Simulation summary

We ran r²SCAN on K2CuAl3Te6 [C2/c, #15] and found that its theoretical band-gap energy is 2.2 eV.
When ZrTiO4 [P21212] is calculated with HSE, the theoretical direct band gap is 4.39 eV, the theoretical electronic band gap E_g with SOC included is 4.39 eV, the density is 4.99 g/cm^3 and the energy relative to the most stable decomposition products is 65 meV per atom. In experiments on ZrTiO4 (alloy, Pbcn), the band gap is 3.65 eV (diffuse reflectance at room temperature). In experiments on ZrTiO4 (orthorhombic, Pbcn), the density is 5.15 g/cm³ (theoretical density from unit cell).
We ran r²SCAN on K [P6_3/mmc, #194] and found that its ρ_ph(300 K) along the best-conducting direction (r2SCAN) is 3.38 μΩ·cm.
When NaSnP [P6_3mc, #186] is calculated with r2SCAN+rVV10, the shear modulus is 23 GPa and the Young's modulus E is 57 GPa.
We ran r²SCAN on ZnReN3 [R3c, #161] and found that its enthalpy of formation is 0.1 eV per atom.
We ran r2SCAN+rVV10 on NaC4 [Immm] and found that its enthalpy of formation is 0.0 eV per atom.
When Cs3KSn [I-43m, #217] is calculated with r²SCAN, the density is 2.20 g/cm^3, the energy relative to the most stable decomposition products is 27 meV per atom, the cohesive energy (E_coh) is 1.38 eV per atom and the total DOS at the Fermi energy is 0.59 per eV per atom.
We ran HSE on cubic ZrOS and found that its theoretical direct band gap is 4.24 eV and its theoretical electronic band gap E_g with SOC included is 3.49 eV.
We ran r²SCAN on YBO3 [R-3c] (temperature: 300) and found that its κ_L along c at 300 K (r2SCAN-BTE) is 6.46 W m-1 K-1.
When LaCoTeO6 [P6_322, #182] is calculated with r²SCAN, the shear modulus is 56 GPa and the Young's modulus E is 150 GPa.
We ran Boltzmann equation in r2SCAN+U on Mg4MnO5 [I4/m] (temperature: 300) and found that its r2SCAN+U BTE mode-averaged phonon linewidth normalized by frequency at 300 K is 1.17 % and its relative contribution of phonon coherences to the lattice thermal conductivity at 300 K (BTE, r2SCAN+U) is 3.19 %.
We ran HSE on PbCoSiO4 [P63] (temperature: 300) (remark: without scattering by spins) and found that its BTE-calculated κ_latt in the direction of easiest heat flow at 300 K (DFT-HSE06) is 1.06 W m-1 K-1, its average lattice thermal conductivity without isotope scattering at 300 K from the Boltzmann transport equation using HSE06 is 1.05 W m-1 K-1, its a-axis lattice thermal conductivity at 300 K (BTE, HSE06) is 1.03 W m-1 K-1, its BTE-calculated LTC along the b axis at 300 K using HSE06 is 1.03 W m-1 K-1 and its phonon thermal conductivity along c at 300 K from Boltzmann transport calculations with the HSE06 hybrid functional is 1.06 W m-1 K-1.
When Sn3Te2Se [Pnma, #62] (temperature: 900, bands: hse06, carriers: electrons, doping: 19) is calculated with AMSET without the carriers' screening of phonons (r2SCAN's bands fitted to HSE06's, with spin-orbit coupling), the inverse electron lifetime due to polar phonons in the impurity-free crystal at 900 K is 112.4 per ps and the Seebeck coefficient calculated with AMSET at 900 K and an electron concentration of 10¹⁹ cm⁻³ is -335 μV/K.
We ran r2SCANh on K2CdSiTe2Se2 [Fmm2, #42] and found that its volume per atom is 31 Å³/atom.
We ran Boltzmann transport in two models of scattering (r2SCAN's bands fitted to HSE06's, with spin-orbit coupling) on ScGeSbTe4 [Pnma] (temperature: 900, bands: hse06, doping: 19) and found that its two-signed thermoelectric power at T = 900 K is 0.0 μV/K.
We ran r2SCAN+rVV10 on the Ge3SiS8 (100) surface [I-4, #82] and found that its E_vac − E_VBM is 6.1 eV.